Computed values

compound, symmetry, system, functional, remark, result, lab value
CuSiSb2, P4/mmm, -, rev-vdW-DF2, -, DOS within ~0.2 eV of EF 0.500 states/eV per atom, -
double perovskite Ba2CaMoO6, -, -, LDA, -, bulk modulus B0 136 GPa, -
zinc-blende CdTe, F-43m, +2.4% biaxial strain in the (001) plane, SCAN, -, strain energy Es 4.736 meV/atom; mean in-plane stress σ∥ (positive = tensile) 0.912 GPa, -
Nb3Mo3PtAl, R3, -, r2SCAN, -, DOS within ~0.2 eV of EF 1.143 states/eV per atom, -
LiGaSSe, P3m1, "+2% biaxial strain in (0001), no Poisson relaxation", PBE+D3(BJ), -, DOS within ~0.2 eV of EF 0.177 states/eV per atom; strain energy Es 3.225 meV/atom; mean in-plane stress σ∥ (positive = tensile) 1.398 GPa, -
Pd8GeSi7, Pm, -, PET-OMat-S (machine-learned potential), -, bulk modulus B0 140 GPa, -
cubic barium zirconate, -, "at 8 GPa, starting from the P4mm structure", PBE, -, calculated band gap 3.2 eV, "BaZrO3 (perovskite, Pm-3m) at ambient pressure: band gap = 5.0 eV (powder, optical spectroscopy)"
Li2MnFeO4, I-4m2, -, PBE, -, spin polarisation in the vicinity of the Fermi level -44.09 %; max. atomic spin moment ms 3.755 Bohr magnetons, -
Sn2GeSeTe2, P-3m1, biaxially strained by +1.6% in the (0001) plane, PBEsol, doubtful, strain energy Es 2.257 meV/atom, -
Ag2Co2AlGaO6, Pmm2, biaxially strained by -1.2% in the (001) plane, PBE, not the ground state, total magnetic moment per atom 0.5 μB per atom, -
Ga4PAs3, Pmm2, -, HSE06, -, calculated band gap 1.4 eV, "Ga4PAs3 (alloy, F-43m): band gap = 1.72 eV (film, photoluminescence)"
Fe9CoPt2, P2/m, [001]–[010] shear strain: +1.2%, PBEsol, -, DOS within ~0.4 eV of EF 0.824 states/eV per atom; spin polarisation in the vicinity of the Fermi level -39.26 %; max. atomic spin moment ms 2.745 Bohr magnetons; strain energy Es 0.612 meV/atom; shearing stress 1.343 GPa, -